Calculated properties

* intermetallic Ba$_3$Au$_4$ (Immm): r²SCAN lattice constant a 4.427 Å, lattice constant b 4.736 Å, lattice constant c 21.24 Å, density 8.948 g/cm³, mean distance to the nearest neighbour 3.090 Å, shortest distance between two atoms 2.792 Å
* TiWRu3Co3 (P-4m2), Hf substituting for Ti, 1 in 4: r²SCAN lattice constant a 3.719 Å, lattice constant c 7.417 Å, mean distance from the doped site to its 12 nearest neighbours 2.710 Å, change in volume per atom 1.158 %
* Pb$_4$Sn$_2$S$_5$Se (Pm), P dopant on a S site ($\mathrm{P_{S}}$) (site 1 of 5), 1 out of 20: rVV10 lattice constant a 6.091 Å, lattice constant b 4.247 Å, lattice constant c 12.72 Å, mean distance from the doped site to its 6 nearest neighbours 2.935 Å, change in volume per atom -0.060 %
* In$_4$N$_2$PAs (P3m1): r²SCAN lattice constant a 3.875 Å, lattice constant c 12.82 Å
* FeSeO$_4$ (Pmn2$_1$), N dopant on an O site ($\mathrm{N_{O}}$) (site 1 of 3), N doping level: 3.12%: r²SCAN (remark: not the ground state) lattice constant a 6.032 Å, lattice constant b 4.965 Å, lattice constant c 4.781 Å, mean distance from the doped site to its nearest neighbour 1.640 Å, change in volume per atom -0.459 %
* Ca5AuSi2 (Fmmm), Na substituting for Ca (site 2 of 3), 1 in 20: r²SCAN lattice constant a 10.79 Å, lattice constant b 10.77 Å, lattice constant c 14.96 Å, mean distance from the doped site to its 5 nearest neighbours 3.234 Å, change in volume per atom -0.287 %
* InYAl$_2$N$_4$ (indium yttrium aluminum nitride) (P3m1), +3% biaxial strain in the (0001) plane, indexed on the ordered cell: PBEsol lattice constant a 3.472 Å, lattice constant c 10.61 Å
* Mn5Si3-type Ti$_5$Si$_3$, W dopant on a Si site ($\mathrm{W_{Si}}$), 1 out of 12: r²SCAN lattice constant a 7.471 Å, lattice constant c 5.136 Å, mean distance from the doped site to its 11 nearest neighbours 2.711 Å, change in volume per atom 1.171 %
* γ-CaSO$_4$ (P6$_4$22), Na dopant on a Ca site ($\mathrm{Na_{Ca}}$), 1 out of 6: r²SCAN lattice constant a 6.980 Å, lattice constant c 6.318 Å, mean distance from the doped site to its 8 nearest neighbours 2.508 Å, change in volume per atom 0.444 %
* intermetallic YPdAl$_5$ (P4/mmm), Ag dopant on a Pd site ($\mathrm{Ag_{Pd}}$), 1 out of 4: r²SCAN lattice constant a 4.322 Å, lattice constant c 6.887 Å, mean distance from the doped site to its 8 nearest neighbours 2.611 Å, change in volume per atom 0.958 %
* perovskite YTiO$_3$, Sc dopant on an Y site ($\mathrm{Sc_{Y}}$), 1 out of 8: r²SCAN lattice constant a 5.683 Å, lattice constant b 7.579 Å, lattice constant c 5.281 Å, mean distance from the doped site to its 8 nearest neighbours 2.372 Å, change in volume per atom -1.128 %
* ε-InSe (P-6m2), Re dopant on an In site ($\mathrm{Re_{In}}$) (site 1 of 2), Re doping level: 6.25%: r²SCAN+D3(BJ) lattice constant a 4.010 Å, lattice constant c 16.76 Å, mean distance from the doped site to its 4 nearest neighbours 2.459 Å, change in volume per atom -1.323 %
* MgZn$_2$S$_3$ (magnesium zinc sulfide) (Cmc2$_1$): HSE06 lattice constant a 11.70 Å, lattice constant b 6.755 Å, lattice constant c 6.339 Å, density 3.331 g/cm³, mean distance to the nearest neighbour 2.368 Å, shortest distance between two atoms 2.351 Å
* NaLaTiO$_4$ (sodium lanthanum titanium oxide) (P4/nmm): HSE06 lattice constant a 3.749 Å, lattice constant c 13.10 Å [observed: a = 3.76, c = 12.95 Å (tetragonal, X-ray diffraction)]
* HfSn$_2$GeO$_8$ (P-4m2), N dopant on an O site ($\mathrm{N_{O}}$) (next to 1 Hf and 2 Sn), 1 out of 16: r²SCAN lattice constant a 3.916 Å, lattice constant c 10.24 Å, mean distance from the doped site to its 3 nearest neighbours 2.126 Å, change in volume per atom 1.001 %
* double perovskite Sr2AlTaO6 (Fm-3m), In substituting for Sr, 1 in 8: r²SCAN lattice constant a 7.782 Å, mean distance from the doped site to its 12 nearest neighbours 2.760 Å, change in volume per atom -0.184 %
* intermetallic Ca$_2$Au$_3$InGa$_4$ (P-4m2): r²SCAN lattice constant a 4.262 Å, lattice constant c 11.40 Å
* InAl$_2$C (indium aluminum carbide) (P6$_3$/mmc): r²SCAN lattice constant a 3.131 Å, lattice constant c 13.92 Å
* CaCu$_2$O$_3$ (calcium copper oxide) (Pmmn), Rh dopant on a Cu site ($\mathrm{Rh_{Cu}}$), Rh doping level: 25%: r²SCAN lattice constant a 3.881 Å, lattice constant b 11.61 Å, lattice constant c 3.190 Å, mean distance from the doped site to its 4 nearest neighbours 2.003 Å, change in volume per atom -1.497 %
* CaYNi$_2$As$_2$ (calcium yttrium nickel arsenide) (P6$_3$/mmc), Zn dopant on a Ni site ($\mathrm{Zn_{Ni}}$), 1 out of 12: r²SCAN lattice constant a 4.029 Å, lattice constant c 16.11 Å, mean distance from the doped site to its 3 nearest neighbours 2.396 Å, change in volume per atom 0.716 %
* Pt$_4$SSe$_5$Te$_2$ (P3m1), I dopant on a Te site ($\mathrm{I_{Te}}$) (site 1 of 2), 1 out of 6: r²SCAN+D3(BJ) lattice constant a 3.792 Å, lattice constant c 20.75 Å, mean distance from the doped site to its 3 nearest neighbours 2.751 Å, change in volume per atom 1.320 %
* C54-TiSi$_2$, Ag dopant on a Si site ($\mathrm{Ag_{Si}}$), 1 out of 24: r²SCAN lattice constant a 4.808 Å, lattice constant b 8.260 Å, lattice constant c 8.578 Å, mean distance from the doped site to its 10 nearest neighbours 2.715 Å, change in volume per atom 1.714 %
* 1T-PtSe$_2$ (P-3m1), Li dopant on a Pt site ($\mathrm{Li_{Pt}}$), 1 out of 9: r²SCAN+rVV10 lattice constant a 3.748 Å, lattice constant c 5.005 Å, mean distance from the doped site to its 6 nearest neighbours 2.608 Å, change in volume per atom -4.260 %
* intermetallic YAu$_2$Ga$_2$ (Cmme): r²SCAN lattice constant a 6.089 Å, lattice constant b 6.100 Å, lattice constant c 10.54 Å
* L12 VPd$_3$, Zr dopant on a vanadium site ($\mathrm{Zr_{V}}$), 1 out of 8: PBEsol (remark: not the ground state) lattice constant a 3.855 Å, mean distance from the doped site to its 12 nearest neighbours 2.768 Å, change in volume per atom 1.423 %
* intermetallic Y$_3$PtGa$_3$ (P-1): r²SCAN lattice constant a 4.322 Å, lattice constant b 5.753 Å, lattice constant c 13.60 Å
* CaGeSeO$_6$ (P312): HSE06 lattice constant a 4.858 Å, lattice constant c 5.094 Å, density 4.588 g/cm³, mean distance to the nearest neighbour 1.865 Å, shortest distance between two atoms 1.789 Å
* PrSF (P4/nmm): PBEsol lattice constant a 3.882 Å, lattice constant c 6.893 Å [observed: a = 3.957, c = 6.923 Å (diffraction)]
* In$_2$GaBAs$_4$ (Pm): r²SCAN lattice constant a 7.016 Å, lattice constant b 3.989 Å, lattice constant c 13.31 Å
* Ti3MoSi4 (Pmmm): r²SCAN lattice constant a 3.512 Å, lattice constant b 4.369 Å, lattice constant c 7.505 Å
* gamma-TeO$_2$: HSE06 lattice constant a 4.466 Å, lattice constant c 8.876 Å [observed: a = 4.343 Å (single crystal, 296 K, single-crystal X-ray diffraction, on the paper's own axes)]
* Pd12Zn3Bi (P4/mmm), Mg substituting for Zn (site 2 of 2), 1 in 6: r²SCAN lattice constant a 3.987 Å, lattice constant c 15.38 Å, mean distance from the doped site to its 12 nearest neighbours 2.784 Å, change in volume per atom 0.516 %